When Ni$_2$GaBi (Pmn2$_1$, No. 31) (-0.75% axial strain in the [001] direction) is calculated with SevenNet-l3i5 (machine-learned potential), the atomic volume is 16.1 Å³ per atom.
When TiWSn$_6$ (C2/m, No. 12) is calculated with DFT (PBE), the atomic volume is 22.7 Å³ per atom.
We ran DFT (PBEsol) on B2 FeCo (Pm-3m) and found that its atomic volume is 11.0 Å³ per atom. When FeCo (Pm-3m) is measured, the volume is 11.66 Å³/atom (diffraction).
We ran PET-OMat-S (machine-learned potential) on YCuAl (P$\bar{6}$2m, No. 189) and found that its atomic volume is 19.1 Å³ per atom.